Calculated properties

Within DFT (PBEsol), CaMgCu [P21/c] is found to have a V/N of 22.4 Å3/atom.
zinc-blende aluminum arsenide [F-43m] was studied in r2SCAN meta-GGA, where its V/N equals 22.9 Å3/atom. In experiments on it, the volume is 22.67 Å³/atom (diffraction).
PbGe2Br6 [C2/m] was studied in r2SCAN+rVV10, where its V/N equals 31.4 Å3/atom.
Within PET-OMat-S (machine-learned potential), Pu4BiSb3 [Pm-3m] is found to have a V/N of 31.3 Å3/atom.